Simulation summary

1. KGdS2 in R-3m: HSE06 electronic permittivity 4.40, refractive index 2.10, birefringence 0.247, reflectance below the gap 0.125, electronic polarisability 13.2 Å³ per formula unit
2. GaZr2(PO4)3 in R-3c: HSE06 electronic permittivity 2.98, refractive index 1.73, birefringence 0.056, reflectance below the gap 0.071, electronic polarisability 25.2 Å³ per formula unit
3. Sr2CaSe3 in Immm: HSE06 electronic permittivity 4.78, refractive index 2.19, birefringence 0.001, reflectance below the gap 0.139, electronic polarisability 23.1 Å³ per formula unit
4. BaMn(CO3)F2 in P63/m: HSE06 electronic permittivity 2.73, refractive index 1.65, birefringence 0.102, reflectance below the gap 0.061, electronic polarisability 9.02 Å³ per formula unit
5. NiAlS2 in I212121: HSE06 electronic permittivity 6.37, refractive index 2.52, birefringence 0.023, reflectance below the gap 0.187, electronic polarisability 10.9 Å³ per formula unit
6. AgMnV2O7 in C2: HSE06 electronic permittivity 4.85, refractive index 2.20, birefringence 0.299, reflectance below the gap 0.141, electronic polarisability 19.2 Å³ per formula unit
7. K4BaBr6 in Cmcm: r2SCAN and r2SCAN+rVV10 electronic permittivity 2.67, refractive index 1.63, birefringence 0.026, reflectance below the gap 0.058, electronic polarisability 33.3 Å³ per formula unit, highest polar longitudinal frequency 174 cm-1
8. Mg3MoO6 in R-3: r2SCAN electronic permittivity 4.29, ionic permittivity 22.8, refractive index 2.07, birefringence 0.048, reflectance below the gap 0.122, electronic polarisability 13.5 Å³ per formula unit
9. Ag2SiSe3 in Cc: r2SCAN and r2SCAN+rVV10 electronic permittivity 7.69, ionic permittivity 2.83, refractive index 2.77, birefringence 0.288, reflectance below the gap 0.221, electronic polarisability 22.8 Å³ per formula unit
10. botallackite (tribasic copper chloride): HSE06 electronic permittivity 3.22, refractive index 1.79, birefringence 0.055, reflectance below the gap 0.081, electronic polarisability 9.76 Å³ per formula unit; vs measured: refractive index = 1.846 (botallackite, at 589 nm, greatest principal value); Cu2(OH)3Cl (atacamite, Pnma): size of the birefringence = 0.049 (at 589 nm, gamma minus alpha)
11. Au3SnP7 in P21/m: r2SCAN electronic permittivity 19.3, ionic permittivity 1.68, refractive index 4.40, birefringence 0.412, reflectance below the gap 0.396, electronic polarisability 43.9 Å³ per formula unit
12. Mg2Co3O8 in P-1: HSE06 electronic permittivity 6.34, refractive index 2.52, birefringence 0.824, reflectance below the gap 0.186, electronic polarisability 19.2 Å³ per formula unit
13. NaPdZr2F11 in C2/m: HSE06 electronic permittivity 2.24, refractive index 1.50, birefringence 0.017, reflectance below the gap 0.040, electronic polarisability 15.7 Å³ per formula unit
14. CaGaTaO5 in C2/c: HSE06 electronic permittivity 3.66, refractive index 1.91, birefringence 0.039, reflectance below the gap 0.098, electronic polarisability 11.6 Å³ per formula unit
15. lead uranate in Pbcm: r2SCAN electronic permittivity 5.51, ionic permittivity 28.9, refractive index 2.35, birefringence 0.063, reflectance below the gap 0.162, electronic polarisability 13.2 Å³ per formula unit
16. SrAg2P4O12 in P4/nbm: HSE06 electronic permittivity 2.71, refractive index 1.65, birefringence 0.001, reflectance below the gap 0.060, electronic polarisability 21.9 Å³ per formula unit
17. zinc tetracyanonickelate(II) in P42/mcm: HSE06 electronic permittivity 2.51, refractive index 1.58, birefringence 0.120, reflectance below the gap 0.051, electronic polarisability 14.2 Å³ per formula unit
18. BaBi2O6 in Fddd: HSE06 electronic permittivity 3.85, refractive index 1.96, birefringence 0.101, reflectance below the gap 0.105, electronic polarisability 18.2 Å³ per formula unit
19. Mg6Sn2Si in Immm: HSE06 electronic permittivity 14.9, refractive index 3.85, birefringence 0.022, reflectance below the gap 0.346, electronic polarisability 42.7 Å³ per formula unit
20. spinel ZnGa2O4 in Fd-3m: HSE06 electronic permittivity 3.65, refractive index 1.91, birefringence 0.000, reflectance below the gap 0.098, electronic polarisability 8.08 Å³ per formula unit; vs measured: electronic permittivity = 3.78 (single crystal, infrared ellipsometry), refractive index = 1.936 (spinel, single crystal, at 800 nm, ellipsometry)
21. Yb4OCl6 in P63mc: r2SCAN electronic permittivity 4.21, ionic permittivity 5.52, refractive index 2.05, birefringence 0.057, reflectance below the gap 0.119, electronic polarisability 29.8 Å³ per formula unit
22. ZrTaVO6 in P42nm: HSE06 electronic permittivity 4.77, refractive index 2.19, birefringence 0.093, reflectance below the gap 0.138, electronic polarisability 14.0 Å³ per formula unit
23. La5O2NS4 in C2/m: r2SCAN electronic permittivity 5.92, ionic permittivity 14.0, refractive index 2.43, birefringence 0.097, reflectance below the gap 0.174, electronic polarisability 39.5 Å³ per formula unit
24. Sc2GeO5 in C2/c: r2SCAN electronic permittivity 3.67, ionic permittivity 7.60, refractive index 1.92, birefringence 0.020, reflectance below the gap 0.099, electronic polarisability 11.4 Å³ per formula unit
25. In4Sn3O12 in P-1: HSE06 electronic permittivity 4.14, refractive index 2.04, birefringence 0.007, reflectance below the gap 0.116, electronic polarisability 28.3 Å³ per formula unit
26. AuInS2 in Ibam: HSE06 electronic permittivity 6.06, refractive index 2.46, birefringence 0.326, reflectance below the gap 0.178, electronic polarisability 14.3 Å³ per formula unit
27. Ba3LaYS6 in R-3c: HSE06 electronic permittivity 4.99, refractive index 2.23, birefringence 0.107, reflectance below the gap 0.146, electronic polarisability 42.5 Å³ per formula unit
28. Cs5Nb2S4Br9 in Immm: r2SCAN and r2SCAN+rVV10 electronic permittivity 3.44, ionic permittivity 2.41, refractive index 1.86, birefringence 0.091, reflectance below the gap 0.090, electronic polarisability 72.0 Å³ per formula unit
29. Ba3(BO3)As in P63/mmc: HSE06 electronic permittivity 4.68, refractive index 2.16, birefringence 0.021, reflectance below the gap 0.135, electronic polarisability 24.3 Å³ per formula unit
30. BaCu2Si2O7 in Pnma: r2SCAN and HSE06 electronic permittivity 3.15, ionic permittivity 5.41, refractive index 1.78, birefringence 0.074, reflectance below the gap 0.078, electronic polarisability 15.6 Å³ per formula unit
31. 9R-cesium nickel trifluoride: HSE06 electronic permittivity 2.41, refractive index 1.55, birefringence 0.018, reflectance below the gap 0.047, electronic polarisability 6.19 Å³ per formula unit; vs measured: CsNiF3 (P63/mmc): refractive index = 1.5102 (at 589 nm, greatest principal value)
32. cuspidine-type La4Ga2O9: r2SCAN electronic permittivity 3.73, ionic permittivity 12.2, refractive index 1.93, birefringence 0.020, reflectance below the gap 0.101, electronic polarisability 27.9 Å³ per formula unit